{"formula": "dolomite-type SrSn(BO3)2", "xc": "DFT-r2SCAN", "heat of formation [eV/atom]": -2.62}
{"formula": "PtGe4", "sg": "Ccce", "xc": "DFT-r2SCAN", "theoretical density [g/cm^3]": 9.07, "E_compound − E_competing phases [meV/atom]": 161, "cohesive energy per atom [eV/atom]": 4.27, "total density of states (TDOS) at E_F [per eV per atom]": 0.16}
{"formula": "Ni7 Te4", "sg": "Immm, #71", "xc": "the RPA on formation and cohesion (on r2SCAN's orbitals)", "RPA energy of formation ΔE_f [eV/atom]": 0.00, "cohesive energy in the random-phase approximation [eV/atom]": 3.51}
{"formula": "SrBON", "sg": "P21/c", "xc": "an estimate of Ce³⁺'s light (r2SCAN+U ΔSCF and a learned potential's force constants)", "estimated Stokes shift of the Ce³⁺ emission [eV]": 0.21, "estimated PL linewidth of each Ce(III) doublet component at T = 300 K [meV]": 189}
{"formula": "B2 C2 Mg1(100) surface", "sg": "Pnnm, #58", "xc": "DFT-r2SCAN", "ionization potential (IP) [eV]": 2.51}
{"formula": "Cd2 S1 Te1", "sg": "Pna21, #33", "xc": "DFT-r2SCAN", "theoretical density [g/cm^3]": 5.33, "E_compound − E_competing phases [meV/atom]": 18, "cohesive energy per atom [eV/atom]": 2.51}
{"formula": "Al13 Hf2 Na1 Si1 Ta2", "sg": "P4/nmm, #129", "xc": "DFT-r2SCAN", "total magnetic moment per atom [μB per atom]": 0.00}
{"formula": "In1 N4 Nb1 Zn2", "sg": "Pm, #6", "xc": "r2SCAN+rVV10", "volume [A^3/atom]": 12.1}
{"formula": "Ce1 N2 Y1", "sg": "R-3m, #166", "xc": "DFT-r2SCAN", "remark": "the magnetic order is undecided", "total magnetic moment per atom [μB per atom]": 0.17}
{"formula": "orthorhombic perovskite samarium scandium oxide", "measured": "SmScO3 (Pnma): optical gap 5.55 eV (from extrapolating the direct absorption edge, at an unstated temperature, by spectroscopic ellipsometry, on a film)", "xc": "DFT-HSE06", "remark": "4f levels left out", "theoretical lowest direct bandgap [eV]": 6.23}
{"formula": "Ba1 C2 N4 Sr1", "sg": "P4/nbm, #125", "xc": "PBEsol ΔSCF, scaled to measurement", "estimated lowest 4f→5d absorption energy of Ce³⁺ [eV]": 2.56}
{"formula": "Ga3Al2O6(AsO4)", "sg": "R-3", "xc": "r2SCAN+rVV10", "electron density-of-states effective mass [m_0]": 0.35, "density of states effective mass of holes m_dh [m_0]": 7.48, "minimum energy separation to the next conduction band for states near the CBM [eV]": 0.85, "lightest principal electron mass [m_0]": 0.35, "m*_e along the heaviest axis [m_0]": 0.37, "abs(E_c↑ − E_c↓) [eV]": 0.00}
{"formula": "Cl1 K1 S6 Zn6", "sg": "Pmn21, #31", "xc": "r2SCAN+rVV10", "volume [A^3/atom]": 21.2}
{"formula": "F2 N1 P1", "sg": "Cmc21, #36", "xc": "DFT-r2SCAN", "high-frequency dielectric constant ε_∞ (r2SCAN)": 2.29}
{"formula": "BeSiB2N4", "sg": "I-4", "xc": "DFT-HSE06", "total magnetic moment per atom [μB per atom]": 0.00}
{"formula": "Cl4 Hg1 Mg3 S2", "sg": "C2/m, #12", "xc": "DFT-r2SCAN", "theoretical density [g/cm^3]": 3.11, "E_compound − E_competing phases [meV/atom]": 16, "cohesive energy per atom [eV/atom]": 3.34}
{"formula": "La1 S2 Sc1 Se1", "sg": "Pnma, #62", "xc": "DFT-HSE06", "theoretical lowest direct bandgap [eV]": 2.54, "theoretical density [g/cm^3]": 4.52, "E_compound − E_competing phases [meV/atom]": 18}
{"formula": "Mg2 Pt3 Sc3", "sg": "P63/mcm, #193", "xc": "DFT-r2SCAN", "total magnetic moment per atom [μB per atom]": 0.00}
{"formula": "Ni1 Pd3 Sc4(111) surface", "sg": "Im-3m, #229", "case": "non-spin-polarized", "xc": "DFT-r2SCAN", "surface energy [J m-2]": 1.50}
{"formula": "Li4 O1 Sr1", "sg": "Pmmm, #47", "xc": "DFT-r2SCAN", "heat of formation [eV/atom]": -0.91}
{"formula": "Ag1 Cs2 F6 Y1", "sg": "Fm-3m, #225", "xc": "DFT-HSE06", "theoretical lowest direct bandgap [eV]": 5.56}
{"formula": "Hg1 Ti1 V2 W4", "sg": "P4/nmm, #129", "xc": "DFT-r2SCAN", "theoretical electronic band gap [eV]": 0.00}
{"formula": "Tl8Al4Si2Te3Se11", "sg": "P1", "xc": "DFT-r2SCAN", "theoretical density [g/cm^3]": 5.80, "E_compound − E_competing phases [meV/atom]": 22, "cohesive energy per atom [eV/atom]": 3.36}
{"formula": "cadmium(II) sulfide", "sg": "P63/mmc, #194", "measured": "CdS (P63mc): bulk modulus 62 GPa", "xc": "r2SCAN+rVV10", "bulk elastic modulus [GPa]": 85}
{"formula": "As1 In3 Se3", "sg": "R3m, #160", "xc": "r2SCAN+rVV10", "heat of formation [eV/atom]": -0.58}
{"formula": "copper(II) oxide", "sg": "P-1, #2", "measured": "CuO (tenorite, C2/c): formation enthalpy -0.8152 eV/atom (298 K)", "xc": "r2SCAN+U+rVV10", "heat of formation [eV/atom]": -0.77}
{"formula": "Co3 Ga1 Ta2", "sg": "P63/mmc, #194", "xc": "DFT-r2SCAN", "shear modulus of elasticity [GPa]": 89, "Young's modulus (Y) [GPa]": 232}
{"formula": "Ba6P2S3", "sg": "P-3m1", "xc": "r2SCAN+rVV10", "total magnetic moment per atom [μB per atom]": 0.00}
{"formula": "C4 N6 Sc5 Th2 Zr3", "sg": "Cm, #8", "xc": "DFT-r2SCAN", "heat of formation [eV/atom]": -1.50}
{"formula": "Ag1 Cu1 Na2 Pd1 Pt1", "sg": "Cm, #8", "xc": "DFT-r2SCAN", "shear modulus of elasticity [GPa]": 39, "Young's modulus (Y) [GPa]": 101}
{"formula": "Ge1 Mg3 S4", "sg": "Pm-3m, #221", "xc": "r2SCAN+rVV10", "total magnetic moment per atom [μB per atom]": 0.00}
{"formula": "Ba1 La1 Mg1 O6 Sb1(001) surface", "sg": "Pc, #7", "xc": "DFT-r2SCAN", "remark": "may be polar", "surface energy [J m-2]": 1.43}